DFT results

compound	symmetry	system	method	remark	calculated minimum vertical band gap [eV]	expt.
HfSeTe	-	sheet	HSE03	doubtful: the gap is so narrow that the bands may be crossed or inverted	1.087	-
LaYAl2O6	R32	+1.5% biaxial strain in the (10-10) plane	PBE0@PBE	doubtful: the cells may differ in a second way, such as a distortion that only some of them made, so their differences needn't come from the stated change	6.914	-
TaNbO5	P21/m	+2.4% axial strain in the [010] direction	PBE0@PBE	-	4.455	-
Ge5Si9	R3m	-0.75% axial strain in the [0001] direction	GFN1-xTB (tight binding)	-	0.672	-
ZnSnO2	P21/m	-	HSE06@PBE	-	2.190	-
α-PbO	-	-	GLLB-SC	-	3.768	smallest direct gap 2.84 eV (300 K, optical absorption)
Mg2ZnO3	P-3m1	-	GW (G0W0@PBE)	-	4.788	-
Li8HfO6	R-3	-	HSE06@PBE	-	7.202	-
CuAsCl4	C2/m	fixed CuSbCl4 cell	DFT-LDA	doubtful: the gap is so narrow that the bands may be crossed or inverted	0.102	-
YCrO3	R-3c	-	r2SCAN meta-GGA	-	2.553	-
LiTaF3	R-3	-	PBE+U	-	0.397	-
alpha-BeBr2	-	-	HSE06@PBE	-	6.641	-